Calculated properties

1. AlIn3 (I4/mmm): r2SCAN V/N 24.0 Å^3/atom
2. L12 Pd3Ti: PBEsol V/N 14.4 Å^3/atom; vs experimental value: volume = 13.94 Å³/atom (diffraction)
3. KNaTe (P4/nmm): PET-OMAD-S (machine-learned potential) V/N 34.1 Å^3/atom; vs experimental value: KNaTe (Pnma): volume = 33.78 Å³/atom (diffraction)
4. TiSi2C3 (I-4m2), -0.5% (001) biaxial strain: PET-OMAD-S (machine-learned potential) V/N 11.2 Å^3/atom
5. rock-salt HfC (Fm-3m): LDA V/N 12.0 Å^3/atom
6. cristobalite-type BPO4 (I-4), +1% (001) biaxial strain: r2SCAN V/N 10.7 Å^3/atom; vs experimental value: unstrained BPO4 (I-4): volume = 10.38 Å³/atom (diffraction)
7. TaW2 (I4/mmm): EAM (force field) V/N 16.4 Å^3/atom
8. CsCaH3 (Pm-3m): PET-OMAD-S (machine-learned potential) V/N 18.7 Å^3/atom
9. hexagonal diamond Si (P63/mmc), under uniaxial strain of +1.5% in the [11-20] direction: PBE V/N 20.7 Å^3/atom; vs experimental value: unstrained Si (Fd-3m): volume = 20.02 Å³/atom (298 K, diffraction)
10. TiAlRu2 (P4/mmm): r2SCAN V/N 13.9 Å^3/atom
11. YCd (Pm-3m): LDA V/N 24.1 Å^3/atom; vs experimental value: volume = 25.72 Å³/atom (diffraction)
12. HfTaN2 (P-6m2): PBE V/N 11.2 Å^3/atom
13. ordered Zn0.25Cd0.75S (P-43m): PBEsol V/N 23.3 Å^3/atom
14. ScAl2N3 (P3m1), under uniaxial strain of +1% in the [0001] direction: PBEsol V/N 11.8 Å^3/atom
15. B1 ScAs, +2.4% (001) biaxial strain: r2SCAN V/N 21.3 Å^3/atom; vs experimental value: unstrained ScAs (Fm-3m): volume = 20.39 Å³/atom (diffraction)
16. TaGeC2 (R3m): PET-OMat-S (machine-learned potential) V/N 13.4 Å^3/atom
17. ReC2 (P63/mmc): LDA V/N 9.2 Å^3/atom
18. CsCl-type ScRu: r2SCAN V/N 16.4 Å^3/atom; vs experimental value: volume = 16.43 Å³/atom (diffraction)
19. L21 ScCu2Ga: PET-OMAD-S (machine-learned potential) V/N 14.2 Å^3/atom; vs experimental value: volume = 14.59 Å³/atom (diffraction)
20. Ag3Pt (Pm-3m): PET-OMAD-S (machine-learned potential) V/N 16.1 Å^3/atom
21. InAl2N3 (I-4m2): PBEsol V/N 12.0 Å^3/atom
22. antifluorite Li2Te, under uniaxial strain of +2.4% in the [111] direction: PET-OMAD-S+D3(BJ) (machine-learned potential) V/N 21.1 Å^3/atom; vs experimental value: unstrained Li2Te (Fm-3m): volume = 22.93 Å³/atom (diffraction)
23. Hf3MoN4 (P-6m2): PBEsol V/N 11.0 Å^3/atom
24. bcc Nb: PBE V/N 18.1 Å^3/atom; vs experimental value: volume = 18.56 Å³/atom (diffraction)
25. rhombohedral Al4C3 (R-3m), under uniaxial strain of +1.6% in the [0001] direction: r2SCAN V/N 11.6 Å^3/atom; vs experimental value: unstrained Al4C3 (R-3m): volume = 11.42 Å³/atom (diffraction)
26. OsAl (Pm-3m): PBEsol V/N 13.4 Å^3/atom
27. cubic Na3SbSe4 (I-43m), +1.5% biaxial strain in the (001) plane: revPBE V/N 29.7 Å^3/atom; vs experimental value: unstrained Na3SbSe4 (I-43m): volume = 26.38 Å³/atom (diffraction)
28. CuAl6 (R-3): PET-MAD-S 1.6 (machine-learned potential) V/N 15.1 Å^3/atom
29. TiTaW2 (P4/mmm): EAM (force field) V/N 16.7 Å^3/atom
30. fcc Ti, +1.6% (111) biaxial strain: PBE V/N 17.8 Å^3/atom; vs experimental value: unstrained Ti (P63/mmc): volume = 17.66 Å³/atom (diffraction)
31. delafossite CuScO2 (R-3m): LDA V/N 12.1 Å^3/atom; vs experimental value: volume = 12.75 Å³/atom (diffraction)
32. Mo3Ru2Al (P4/mmm): r2SCAN V/N 14.7 Å^3/atom